Relaxed structures from a DFT study of Ru on Sn's site in SnO (P4/nmm)

They can include metastable forms and reference structures, such as a clean host or a free molecule. Learned potentials proposed many of the starting structures, and made any amorphous part.

A periodic cell (24 O, 1 Ru and 23 Sn atoms, charge +2), relaxed in HSE06:
48
Lattice="7.5891 -3.7946 4.7668 3.7946 7.5891 -4.7668 -3.7946 7.5891 4.7668" pbc="T T T"
Sn 2.853 6.66 -1.169
Sn 2.842 10.412 -1.165
Sn 2.902 2.809 -1.094
Sn 6.631 6.663 -1.141
O 0.936 2.732 -0.039
O 8.494 2.816 0.03
O 2.834 4.728 -0.028
O 6.648 4.742 -0.003
O 4.723 6.638 -0.014
O 0.951 6.652 -0.012
O 8.492 6.677 0.046
O 2.838 8.53 -0.019
O 0.957 10.418 0.01
O 4.702 10.44 -0.022
O 4.768 2.856 0.053
O 10.331 4.746 0.108
O 2.919 0.954 0.156
Ru 0.933 0.954 0.707
Sn 0.962 4.774 1.127
Sn 4.746 4.765 1.137
Sn 0.956 8.532 1.123
Sn 4.73 8.549 1.133
Sn 0.972 12.315 1.127
Sn 4.79 0.958 1.214
Sn 8.485 4.743 1.18
Sn 2.832 2.84 3.601
Sn 6.644 2.836 3.624
Sn 6.653 6.637 3.627
Sn 6.575 10.455 3.645
Sn 6.563 -0.968 3.662
Sn 2.839 6.641 3.665
Sn -0.882 6.683 3.672
Sn 2.834 10.419 3.666
O 4.764 2.841 4.741
O -0.969 4.76 4.722
O -2.84 6.771 4.721
O 6.686 0.939 4.76
O 2.832 0.976 4.767
O 2.855 4.729 4.766
O 6.668 4.728 4.752
O 0.969 6.638 4.832
O 4.761 6.655 4.764
O 2.848 8.523 4.805
O 6.689 8.556 4.761
Sn 4.734 0.978 5.907
Sn 0.95 4.721 5.904
Sn 4.763 4.732 5.897
Sn 4.764 8.529 5.913

A periodic cell (24 O, 1 Ru and 23 Sn atoms, charge -2), relaxed in HSE06 with forces of up to 0.17 eV/Å left:
48
Lattice="7.5891 -3.7946 4.7668 3.7946 7.5891 -4.7668 -3.7946 7.5891 4.7668" pbc="T T T"
Sn 2.854 2.71 -1.083
Sn 2.726 6.733 -1.144
Sn 6.473 7.02 -1.146
Sn 2.81 10.479 -1.07
O 6.532 5.1 -0.263
O 0.885 13.992 -0.28
O 4.81 2.903 -0.077
O 2.873 4.842 -0.085
O 10.17 4.751 -0.03
O 4.594 6.827 -0.024
O 2.672 8.634 0.034
O 0.812 10.579 0.003
O 8.209 2.975 0.112
O 0.926 6.67 0.107
O 2.886 12.352 0.123
O 4.641 10.415 0.185
O 6.572 8.551 0.449
O 1.479 2.655 0.489
Sn 4.748 4.825 0.994
Sn 8.368 4.889 1.016
Sn 0.865 12.449 1.116
Sn 4.805 0.903 1.211
Sn 1.123 4.592 1.24
Sn 0.835 8.569 1.15
Sn 4.578 8.552 1.318
Ru 2.329 1.239 1.767
Sn 2.796 10.454 3.502
Sn 6.677 -1.059 3.632
Sn 6.739 2.713 3.632
Sn -0.977 6.533 3.572
Sn 2.849 6.571 3.559
Sn 6.508 6.71 3.684
Sn 6.568 10.502 3.687
Sn 2.705 2.618 3.813
O 2.911 8.521 4.425
O 4.717 -0.723 4.5
O -0.723 8.329 4.534
O 4.84 2.611 4.686
O 2.904 4.454 4.716
O 6.594 4.75 4.712
O 6.922 0.751 4.794
O 1.129 6.501 4.773
O 6.368 8.62 4.848
O 4.613 6.521 4.859
Sn 4.857 0.873 5.933
Sn 4.735 4.612 5.861
Sn 4.506 8.581 5.89
Sn 0.97 4.757 5.956

A periodic cell (24 O, 1 Ru and 23 Sn atoms, charge -4, net moment 2 μB), relaxed in HSE06:
48
Lattice="7.5891 -3.7946 4.7668 3.7946 7.5891 -4.7668 -3.7946 7.5891 4.7668" pbc="T T T"
Sn 3.155 10.161 -1.685
Sn 3.207 6.982 -1.642
Sn 6.629 6.694 -1.208
Sn 2.8 2.787 -1.03
O 2.766 8.558 -0.17
O 6.626 4.785 -0.082
O 4.726 6.662 -0.095
O 0.901 2.836 -0.041
O 8.444 6.67 0.037
O 0.908 14.26 0.021
O 2.945 0.953 0.111
O 4.877 2.824 0.107
O 8.421 2.837 0.074
O 10.272 4.742 0.08
O 2.863 4.519 0.207
O 0.756 6.558 0.209
O 0.775 10.541 0.189
Sn 4.693 8.592 1.005
Sn 0.953 4.692 1.131
Sn 8.429 4.775 1.135
Sn 0.963 8.555 1.089
Sn 4.81 0.905 1.172
Sn 4.71 4.75 1.165
Sn 1.003 12.377 1.166
Ru 0.955 0.947 1.468
Sn 2.505 2.465 3.1
Sn 2.829 10.422 3.643
Sn 6.629 -1.034 3.682
Sn 6.666 2.803 3.709
Sn 2.886 6.565 3.659
Sn -0.998 6.684 3.731
Sn 6.707 6.726 3.672
Sn 6.657 10.517 3.719
O 0.92 2.899 4.59
O 2.816 0.97 4.712
O 6.702 4.794 4.681
O 2.87 8.464 4.742
O 6.599 0.814 4.791
O 0.998 6.633 4.77
O 4.829 6.671 4.754
O 6.584 8.669 4.829
O 4.968 2.86 4.934
O -0.948 4.945 4.929
O 2.912 4.879 4.905
Sn 4.727 1.001 5.935
Sn 0.969 4.717 5.86
Sn 4.77 4.724 5.902
Sn 4.743 8.53 5.955

A periodic cell (24 O, 1 Ru and 23 Sn atoms, charge -3, net moment 3 μB), relaxed in HSE06:
48
Lattice="7.5891 -3.7946 4.7668 3.7946 7.5891 -4.7668 -3.7946 7.5891 4.7668" pbc="T T T"
Sn 3.329 7.103 -1.629
Sn 6.728 6.584 -1.162
Sn 2.885 10.423 -1.243
Sn 2.78 2.86 -1.054
O 4.808 6.617 -0.075
O 2.842 8.529 -0.07
O 1.001 10.466 -0.074
O 2.897 1.013 0.023
O 0.859 2.919 -0.037
O 4.828 2.866 0.036
O 6.71 4.703 -0.016
O 10.349 4.695 0.046
O 0.975 14.122 0.009
O 8.532 2.76 0.068
O 0.737 6.631 0.145
O 8.523 6.615 0.089
O 2.839 4.568 0.209
Sn 4.702 4.74 1.147
Sn 0.935 4.768 1.127
Sn 0.945 8.511 1.092
Sn 4.76 8.505 1.099
Sn 1.048 12.3 1.112
Sn 4.71 0.964 1.161
Sn 8.527 4.713 1.17
Ru 0.787 1.207 1.418
Sn 2.393 2.378 3.182
Sn 6.652 6.695 3.616
Sn 6.616 -1.008 3.665
Sn 6.623 2.849 3.671
Sn 2.809 6.631 3.661
Sn -0.996 6.741 3.684
Sn 2.861 10.39 3.66
Sn 6.702 10.436 3.733
O 2.877 0.92 4.732
O 6.563 0.889 4.718
O 0.944 2.817 4.723
O -0.875 4.725 4.706
O 6.65 4.874 4.729
O 4.747 6.698 4.705
O 2.84 4.893 4.84
O 0.897 6.667 4.818
O 2.811 8.497 4.81
O 4.909 2.897 4.9
O 6.662 8.509 4.863
Sn 4.758 1.022 5.898
Sn 0.994 4.727 5.873
Sn 4.711 4.753 5.872
Sn 4.747 8.495 5.97

A periodic cell (24 O, 1 Ru and 23 Sn atoms, charge -1, net moment 1 μB), relaxed in HSE06:
48
Lattice="7.5891 -3.7946 4.7668 3.7946 7.5891 -4.7668 -3.7946 7.5891 4.7668" pbc="T T T"
Sn 2.846 6.645 -1.164
Sn 6.665 6.667 -1.162
Sn 2.836 10.439 -1.169
Sn 2.891 2.848 -1.105
O 0.972 2.938 -0.022
O 10.272 4.719 0.027
O 2.88 4.772 0.025
O 6.668 4.78 -0.01
O 0.954 6.636 0.011
O 4.757 6.666 -0.043
O 8.516 6.694 0.05
O 2.83 8.539 -0.031
O 0.95 10.458 0.01
O 2.871 12.317 0.015
O 0.943 14.135 -0.024
O 8.475 2.804 0.075
O 4.798 2.897 0.059
Ru 0.956 0.949 0.427
Sn 4.774 4.786 1.14
Sn 0.949 8.544 1.133
Sn 4.74 8.547 1.108
Sn 4.764 0.947 1.196
Sn 0.959 4.743 1.154
Sn 8.516 4.763 1.193
Sn 0.965 12.341 1.163
Sn 2.829 2.823 3.559
Sn 6.653 2.837 3.624
Sn 2.819 6.626 3.634
Sn 6.619 -0.971 3.664
Sn -0.92 6.654 3.664
Sn 6.632 6.662 3.652
Sn 2.849 10.437 3.662
Sn 6.587 10.424 3.679
O 2.84 0.976 4.747
O 0.941 2.823 4.717
O 4.746 2.852 4.718
O 2.838 4.702 4.728
O 6.637 0.964 4.787
O 6.651 4.757 4.763
O 0.983 6.6 4.827
O 4.713 6.628 4.765
O 2.816 8.516 4.768
O 6.601 8.52 4.838
O -0.776 8.554 4.783
Sn 4.737 0.989 5.906
Sn 0.964 4.706 5.904
Sn 4.724 4.72 5.891
Sn 4.704 8.509 5.943

A periodic cell (24 O, 1 Ru and 23 Sn atoms, charge +2, net moment 2 μB), relaxed in HSE06:
48
Lattice="7.5891 -3.7946 4.7668 3.7946 7.5891 -4.7668 -3.7946 7.5891 4.7668" pbc="T T T"
Sn 2.914 2.918 -1.128
Sn 6.635 6.641 -1.135
Sn 2.847 6.661 -1.139
Sn 2.847 10.403 -1.144
O 8.531 2.828 0.022
O 0.941 2.865 0.03
O 4.741 2.856 0.04
O 6.649 4.732 0.015
O 10.419 4.74 0.034
O 2.848 4.765 0.009
O 4.744 6.642 0.004
O 8.525 6.645 0.03
O 0.943 6.66 0.004
O 2.853 8.526 0.019
O 0.953 10.413 0.011
O 4.737 10.419 -0.007
O 2.851 12.313 -0.01
O 0.952 14.226 0.039
O 2.849 0.964 0.058
Ru 0.941 0.955 0.448
Sn 0.957 8.539 1.143
Sn 4.752 8.537 1.14
Sn 4.769 0.963 1.187
Sn 8.508 4.74 1.175
Sn 0.95 4.787 1.153
Sn 4.757 4.771 1.163
Sn 0.968 12.294 1.15
Sn 6.559 -0.872 3.63
Sn 2.841 2.842 3.609
Sn 6.631 2.868 3.644
Sn -0.872 6.583 3.638
Sn 6.638 6.619 3.643
Sn 6.569 10.356 3.621
Sn 2.845 6.65 3.655
Sn 2.839 10.424 3.663
O 2.849 0.953 4.763
O 6.647 0.976 4.776
O 4.735 2.858 4.761
O 2.841 4.744 4.753
O 6.644 4.742 4.785
O 0.947 6.653 4.809
O 4.741 6.651 4.776
O 2.847 8.54 4.811
O 6.661 8.515 4.779
Sn 4.722 0.971 5.912
Sn 0.965 4.714 5.909
Sn 4.733 4.742 5.913
Sn 4.75 8.527 5.926

A periodic cell (24 O, 1 Ru and 23 Sn atoms, charge +1, net moment 3 μB), relaxed in DD-RSH-CAM with forces of up to 0.13 eV/Å left:
48
Lattice="7.5891 -3.7946 4.7668 3.7946 7.5891 -4.7668 -3.7946 7.5891 4.7668" pbc="T T T"
Sn 2.925 2.924 -1.13
Sn 6.616 6.647 -1.104
Sn 2.857 6.673 -1.113
Sn 2.847 10.404 -1.112
O 2.85 0.952 0.02
O 4.744 2.85 0.031
O 8.535 2.843 0.032
O 0.955 2.857 0.021
O 10.43 4.745 0.027
O 2.849 4.766 0
O 6.638 4.752 0.028
O 4.74 6.65 0.038
O 0.958 6.652 0.005
O 8.525 6.652 0.013
O 2.848 8.538 0.042
O 6.635 8.537 0.025
O 0.952 10.428 0.019
O 4.738 10.427 0.015
O 2.846 12.314 0.003
O 0.95 14.226 0.033
Ru 0.951 0.953 0.396
Sn 0.956 4.778 1.138
Sn 0.945 8.538 1.146
Sn 4.763 0.953 1.157
Sn 4.749 4.763 1.159
Sn 8.514 4.753 1.171
Sn 4.746 8.546 1.152
Sn 0.958 12.305 1.152
Sn 6.559 -0.872 3.634
Sn 2.83 2.828 3.639
Sn 6.642 2.864 3.642
Sn -0.87 6.566 3.635
Sn 6.558 10.356 3.638
Sn 2.858 6.647 3.658
Sn 6.638 6.622 3.659
Sn 2.845 10.436 3.676
O 4.734 2.841 4.744
O 2.839 4.73 4.744
O 6.652 0.963 4.77
O 6.637 4.737 4.775
O 0.954 6.643 4.783
O 4.744 6.644 4.783
O 2.849 8.542 4.805
O 6.648 8.527 4.783
Sn 4.729 0.974 5.895
Sn 0.969 4.723 5.891
Sn 4.733 4.73 5.881
Sn 4.741 8.525 5.918

A periodic cell (24 O, 1 Ru and 23 Sn atoms, net moment 2 μB), relaxed in DD-RSH-CAM:
48
Lattice="7.5891 -3.7946 4.7668 3.7946 7.5891 -4.7668 -3.7946 7.5891 4.7668" pbc="T T T"
Sn 2.881 2.878 -1.11
Sn 2.857 6.661 -1.114
Sn 6.641 6.655 -1.113
Sn 2.849 10.419 -1.117
O 8.523 2.833 0.044
O 0.955 2.909 0.001
O 4.757 2.864 0.026
O 10.373 4.741 0.009
O 2.863 4.77 0.002
O 6.652 4.759 0.008
O 0.957 6.649 -0.001
O 4.753 6.654 0.014
O 8.525 6.667 0.023
O 2.85 8.54 0.023
O 6.637 8.543 0.016
O 0.952 10.436 0.007
O 4.745 10.418 0.007
O 2.865 12.307 0.009
O 0.951 14.168 0.007
Ru 0.952 0.952 0.515
Sn 0.956 4.76 1.134
Sn 4.758 4.763 1.132
Sn 0.944 8.539 1.133
Sn 4.748 8.544 1.147
Sn 0.96 12.323 1.149
Sn 4.746 0.953 1.156
Sn 8.532 4.755 1.161
Sn 2.827 2.824 3.627
Sn 6.642 2.852 3.643
Sn 6.608 -0.918 3.66
Sn -0.914 6.61 3.66
Sn 2.836 6.643 3.658
Sn 6.631 6.64 3.664
Sn 2.849 10.432 3.674
Sn 6.6 10.397 3.672
O 4.727 2.845 4.74
O 2.834 4.722 4.737
O 6.639 0.973 4.78
O 6.635 4.743 4.775
O 0.959 6.632 4.797
O 4.727 6.636 4.782
O -0.888 8.543 4.769
O 2.837 8.536 4.793
O 6.628 8.519 4.803
Sn 4.736 0.976 5.896
Sn 0.967 4.724 5.892
Sn 4.726 4.728 5.881
Sn 4.727 8.522 5.916

A periodic cell (24 O, 1 Ru and 23 Sn atoms, charge -2), relaxed in DD-RSH-CAM:
48
Lattice="7.5891 -3.7946 4.7668 3.7946 7.5891 -4.7668 -3.7946 7.5891 4.7668" pbc="T T T"
Sn 2.863 2.706 -1.07
Sn 2.742 6.736 -1.13
Sn 6.478 7.008 -1.128
Sn 2.813 10.468 -1.064
O 0.889 13.978 -0.267
O 6.537 5.099 -0.242
O 4.811 2.898 -0.069
O 10.136 4.748 -0.061
O 2.882 4.862 -0.078
O 4.61 6.831 -0.018
O 2.682 8.633 0.038
O 0.819 10.572 0
O 8.206 2.962 0.105
O 0.927 6.681 0.08
O 2.883 12.339 0.111
O 4.642 10.416 0.176
O 6.574 8.557 0.43
O 1.498 2.684 0.475
Sn 4.747 4.826 0.981
Sn 8.364 4.866 1.01
Sn 0.842 8.562 1.129
Sn 0.868 12.432 1.109
Sn 4.8 0.898 1.196
Sn 1.119 4.596 1.214
Sn 4.585 8.558 1.295
Ru 2.323 1.258 1.762
Sn 2.792 10.43 3.522
Sn 6.638 -1.046 3.637
Sn 6.728 2.71 3.645
Sn -0.987 6.533 3.587
Sn 2.844 6.576 3.577
Sn 6.513 6.705 3.697
Sn 6.588 10.497 3.696
Sn 2.714 2.632 3.824
O 2.9 8.512 4.448
O 4.707 -0.716 4.529
O -0.701 8.328 4.534
O 4.831 2.621 4.698
O 2.9 4.459 4.734
O 6.594 4.752 4.718
O 6.907 0.765 4.792
O 1.123 6.491 4.769
O 4.617 6.522 4.848
O 6.371 8.613 4.844
Sn 4.847 0.885 5.934
Sn 4.738 4.628 5.853
Sn 0.961 4.752 5.936
Sn 4.518 8.585 5.875

A periodic cell (24 O, 1 Ru and 23 Sn atoms, charge +2), relaxed in DD-RSH-CAM:
48
Lattice="7.5891 -3.7946 4.7668 3.7946 7.5891 -4.7668 -3.7946 7.5891 4.7668" pbc="T T T"
Sn 2.904 2.812 -1.082
Sn 2.848 6.651 -1.141
Sn 6.639 6.661 -1.116
Sn 2.838 10.42 -1.139
O 0.94 2.753 -0.065
O 8.483 2.81 0.035
O 2.842 4.73 -0.019
O 6.654 4.745 -0.004
O 0.947 6.648 -0.003
O 4.728 6.641 -0.011
O 2.833 8.529 -0.015
O 0.956 10.424 0.015
O 4.701 10.435 -0.016
O 2.952 0.956 0.121
O 4.776 2.867 0.055
O 10.308 4.744 0.09
O 8.491 6.681 0.053
Ru 0.939 0.954 0.654
Sn 0.958 4.757 1.107
Sn 4.752 4.767 1.122
Sn 0.958 8.534 1.107
Sn 4.729 8.549 1.119
Sn 0.97 12.331 1.106
Sn 4.784 0.956 1.192
Sn 8.492 4.744 1.164
Sn 2.835 2.842 3.625
Sn 6.644 2.836 3.648
Sn 6.565 -0.971 3.676
Sn 2.833 6.636 3.684
Sn 6.65 6.639 3.651
Sn -0.882 6.681 3.682
Sn 2.834 10.421 3.686
Sn 6.574 10.457 3.663
O 4.766 2.846 4.747
O -0.961 4.759 4.728
O -2.836 6.749 4.696
O 6.678 0.941 4.762
O 2.835 0.979 4.773
O 2.853 4.727 4.771
O 6.674 4.731 4.761
O 0.97 6.629 4.836
O 4.753 6.65 4.764
O 2.841 8.52 4.796
O 6.678 8.553 4.768
Sn 4.736 0.979 5.895
Sn 0.949 4.719 5.894
Sn 4.763 4.733 5.886
Sn 4.754 8.527 5.897

A periodic cell (24 O, 1 Ru and 23 Sn atoms, charge +2, net moment 2 μB), relaxed in DD-RSH-CAM:
48
Lattice="7.5891 -3.7946 4.7668 3.7946 7.5891 -4.7668 -3.7946 7.5891 4.7668" pbc="T T T"
Sn 2.885 2.89 -1.098
Sn 2.838 6.648 -1.121
Sn 6.664 6.647 -1.114
Sn 2.838 10.414 -1.126
O 2.913 0.971 0.007
O 8.497 2.807 0.021
O 0.939 2.923 -0.013
O 4.761 2.882 0.036
O 6.679 4.739 -0.004
O 10.359 4.726 -0.012
O 2.873 4.774 0.018
O 4.751 6.649 -0.014
O 0.934 6.659 0.008
O 2.844 8.521 0.006
O 0.952 10.416 0.013
O 4.725 10.41 -0.007
O 0.957 14.164 -0.011
O 8.523 6.666 0.053
Ru 0.939 0.952 0.492
Sn 8.543 4.737 1.143
Sn 0.952 4.766 1.133
Sn 4.776 4.773 1.125
Sn 0.962 8.539 1.117
Sn 4.75 8.535 1.119
Sn 0.971 12.317 1.13
Sn 4.737 0.966 1.16
Sn 2.849 2.847 3.639
Sn 6.59 -0.902 3.664
Sn 6.63 2.856 3.668
Sn -0.902 6.612 3.67
Sn 2.818 6.638 3.682
Sn 6.637 6.633 3.669
Sn 2.833 10.425 3.679
Sn 6.597 10.382 3.652
O 2.855 0.969 4.775
O 6.633 0.986 4.788
O 4.746 2.869 4.777
O -0.921 4.713 4.759
O 2.842 4.737 4.773
O 6.661 4.748 4.786
O 0.948 6.631 4.828
O 4.722 6.644 4.774
O 2.82 8.526 4.79
O 6.642 8.505 4.799
Sn 4.73 0.972 5.911
Sn 0.956 4.712 5.904
Sn 4.741 4.746 5.904
Sn 4.729 8.529 5.901

A periodic cell (24 O, 1 Ru and 23 Sn atoms, charge -4, net moment 2 μB), relaxed in DD-RSH-CAM with forces of up to 0.20 eV/Å left:
48
Lattice="7.5891 -3.7946 4.7668 3.7946 7.5891 -4.7668 -3.7946 7.5891 4.7668" pbc="T T T"
Sn 3.155 10.149 -1.652
Sn 3.217 6.968 -1.617
Sn 6.647 6.678 -1.17
Sn 2.787 2.801 -1.026
O 2.776 8.549 -0.162
O 0.893 2.874 -0.073
O 6.647 4.784 -0.075
O 4.738 6.654 -0.091
O 10.26 4.74 0.037
O 8.44 6.67 0.047
O 0.908 14.237 -0.005
O 2.954 0.965 0.077
O 4.891 2.835 0.105
O 8.424 2.828 0.079
O 2.86 4.504 0.23
O 0.737 6.559 0.216
O 0.777 10.541 0.167
Sn 4.705 8.578 1.004
Sn 4.8 0.916 1.15
Sn 0.942 4.689 1.114
Sn 8.454 4.765 1.11
Sn 0.956 8.559 1.066
Sn 1.008 12.374 1.133
Sn 4.705 4.74 1.154
Ru 0.973 0.922 1.477
Sn 2.513 2.465 3.136
Sn 6.626 -1.022 3.693
Sn 6.653 2.805 3.734
Sn 2.88 6.576 3.678
Sn -0.994 6.687 3.738
Sn 6.693 6.726 3.689
Sn 2.837 10.422 3.664
Sn 6.657 10.508 3.727
O 0.924 2.885 4.597
O 2.818 0.967 4.713
O 6.69 4.802 4.69
O 2.863 8.468 4.746
O 6.579 0.82 4.795
O 0.997 6.645 4.775
O 4.82 6.678 4.754
O 6.578 8.662 4.828
O -0.939 4.95 4.919
O 2.905 4.892 4.904
O 4.966 2.868 4.95
Sn 0.967 4.728 5.838
Sn 4.733 1.006 5.925
Sn 4.76 4.732 5.889
Sn 4.745 8.532 5.942

A periodic cell (24 O, 1 Ru and 23 Sn atoms, charge -3, net moment 3 μB), relaxed in DD-RSH-CAM:
48
Lattice="7.5891 -3.7946 4.7668 3.7946 7.5891 -4.7668 -3.7946 7.5891 4.7668" pbc="T T T"
Sn 3.359 7.105 -1.634
Sn 2.842 10.463 -1.186
Sn 2.796 2.882 -1.075
Sn 6.746 6.561 -1.132
O 0.858 2.948 -0.131
O 4.813 6.611 -0.078
O 2.841 8.529 -0.083
O 2.9 1.026 -0.02
O 4.841 2.873 0.045
O 6.725 4.699 0.001
O 10.338 4.694 0.006
O 4.739 10.395 -0.04
O 1 10.485 -0.038
O 0.973 14.113 0.009
O 8.527 2.749 0.075
O 0.711 6.618 0.143
O 8.526 6.615 0.11
O 2.845 4.541 0.219
Sn 4.697 0.966 1.134
Sn 4.699 4.738 1.134
Sn 0.932 4.755 1.089
Sn 0.949 8.488 1.072
Sn 4.739 8.494 1.086
Sn 1.034 12.317 1.13
Sn 8.547 4.713 1.163
Ru 0.847 1.241 1.343
Sn 2.401 2.358 3.246
Sn 6.656 6.7 3.648
Sn 6.59 -0.998 3.656
Sn 6.613 2.844 3.679
Sn 2.805 6.629 3.68
Sn -1 6.727 3.7
Sn 2.866 10.392 3.691
Sn 6.699 10.429 3.748
O 2.877 0.921 4.744
O 6.538 0.885 4.702
O -0.88 4.717 4.739
O 6.661 4.88 4.73
O 4.751 6.7 4.697
O 0.883 6.655 4.826
O 2.796 8.487 4.809
O 4.914 2.905 4.902
O 2.843 4.904 4.853
O 6.659 8.511 4.886
Sn 4.765 1.024 5.89
Sn 1 4.728 5.872
Sn 4.717 4.758 5.853
Sn 4.745 8.494 5.959

A periodic cell (24 O, 1 Ru and 23 Sn atoms, charge -1, net moment 1 μB), relaxed in DD-RSH-CAM:
48
Lattice="7.5891 -3.7946 4.7668 3.7946 7.5891 -4.7668 -3.7946 7.5891 4.7668" pbc="T T T"
Sn 2.895 2.849 -1.094
Sn 2.849 6.644 -1.137
Sn 6.667 6.668 -1.133
Sn 2.835 10.439 -1.141
O 0.974 2.949 -0.034
O 10.263 4.721 0.014
O 2.885 4.776 0.024
O 6.669 4.782 -0.008
O 0.956 6.634 0.008
O 4.76 6.667 -0.032
O 8.513 6.697 0.05
O 2.832 8.538 -0.021
O 0.95 10.458 0.01
O 2.872 12.313 0.013
O 0.942 14.126 -0.031
O 8.473 2.802 0.073
O 4.8 2.9 0.06
Ru 0.958 0.951 0.38
Sn 0.96 4.738 1.133
Sn 4.774 4.783 1.127
Sn 0.947 8.542 1.118
Sn 4.741 8.548 1.101
Sn 0.961 12.345 1.142
Sn 4.759 0.946 1.177
Sn 8.521 4.762 1.174
Sn 2.831 2.825 3.588
Sn 6.651 2.836 3.64
Sn 6.618 -0.968 3.676
Sn 2.817 6.625 3.652
Sn -0.92 6.652 3.676
Sn 6.63 6.66 3.669
Sn 2.849 10.437 3.68
Sn 6.586 10.425 3.692
O 0.942 2.822 4.727
O 4.743 2.852 4.72
O 2.837 4.7 4.731
O 2.84 0.978 4.757
O 6.634 0.967 4.787
O 6.651 4.755 4.763
O 0.983 6.596 4.826
O 4.711 6.628 4.766
O 2.813 8.514 4.771
O 6.597 8.517 4.835
O -0.767 8.554 4.768
Sn 4.74 0.988 5.892
Sn 0.961 4.708 5.889
Sn 4.725 4.722 5.876
Sn 4.704 8.511 5.925

A periodic cell (24 O, 1 Ru and 23 Sn atoms, charge +2, net moment 2 μB), relaxed in DD-RSH-CAM:
48
Lattice="7.5891 -3.7946 4.7668 3.7946 7.5891 -4.7668 -3.7946 7.5891 4.7668" pbc="T T T"
Sn 2.922 2.926 -1.117
Sn 6.634 6.643 -1.11
Sn 2.846 6.659 -1.115
Sn 2.847 10.406 -1.12
O 2.848 0.964 0.038
O 8.529 2.828 0.025
O 0.943 2.863 0.017
O 4.743 2.859 0.038
O 6.65 4.734 0.016
O 10.423 4.74 0.025
O 2.851 4.766 0.012
O 4.744 6.642 0.012
O 8.524 6.647 0.029
O 0.944 6.66 0.009
O 2.851 8.527 0.023
O 0.954 10.415 0.013
O 4.737 10.419 0.002
O 2.853 12.311 -0.005
O 0.954 14.226 0.027
Ru 0.943 0.954 0.406
Sn 0.949 4.781 1.136
Sn 0.956 8.54 1.127
Sn 4.749 8.537 1.131
Sn 0.966 12.299 1.134
Sn 4.765 0.962 1.163
Sn 8.513 4.742 1.158
Sn 4.76 4.771 1.152
Sn 6.554 -0.865 3.643
Sn 2.84 2.842 3.633
Sn -0.865 6.573 3.649
Sn 6.562 10.348 3.636
Sn 6.633 2.868 3.661
Sn 2.844 6.647 3.672
Sn 6.638 6.62 3.662
Sn 2.84 10.426 3.681
O 2.848 0.955 4.773
O 6.645 0.977 4.775
O 4.735 2.859 4.761
O 2.84 4.742 4.756
O 6.645 4.742 4.785
O 0.948 6.65 4.806
O 4.74 6.649 4.776
O 2.845 8.54 4.806
O 6.657 8.514 4.782
Sn 4.723 0.974 5.899
Sn 0.966 4.714 5.899
Sn 4.735 4.741 5.896
Sn 4.744 8.524 5.912

A periodic cell (24 O and 24 Sn atoms), relaxed in HSE06:
48
Lattice="7.5891 -3.7946 4.7668 3.7946 7.5891 -4.7668 -3.7946 7.5891 4.7668" pbc="T T T"
Sn 2.866 2.838 -1.143
Sn 2.848 6.64 -1.146
Sn 6.636 6.651 -1.144
Sn 2.834 10.438 -1.146
O 0.966 2.831 -0.023
O 4.766 2.837 0.007
O 8.514 2.854 0
O 2.87 4.734 -0.007
O 10.424 4.748 0.008
O 6.63 4.76 -0.021
O 0.957 6.612 0.003
O 8.525 6.647 -0.005
O 4.735 6.66 -0.001
O 2.823 8.543 -0.013
O 0.934 10.457 0.011
O 2.831 12.34 -0.003
Sn 4.757 0.942 1.134
Sn 0.954 0.954 1.131
Sn 0.96 4.731 1.131
Sn 4.754 4.744 1.136
Sn 8.531 4.75 1.133
Sn 0.948 8.538 1.134
Sn 4.738 8.549 1.132
Sn 0.94 12.351 1.134
Sn 6.636 -0.955 3.624
Sn 2.853 2.847 3.628
Sn 6.652 2.832 3.618
Sn -0.945 6.64 3.623
Sn 2.852 6.627 3.623
Sn 6.642 6.645 3.621
Sn 2.844 10.432 3.619
Sn 6.626 10.445 3.628
O 0.937 2.852 4.746
O 6.664 4.736 4.742
O 6.649 0.927 4.762
O 2.845 0.969 4.772
O 4.768 2.843 4.759
O 2.86 4.729 4.774
O 0.957 6.625 4.759
O 4.761 6.629 4.763
O -2.849 6.665 4.751
O -0.929 8.534 4.767
O 2.855 8.516 4.751
O 6.627 8.561 4.76
Sn 4.752 0.95 5.901
Sn 0.946 4.744 5.896
Sn 4.761 4.738 5.901
Sn 4.742 8.539 5.901
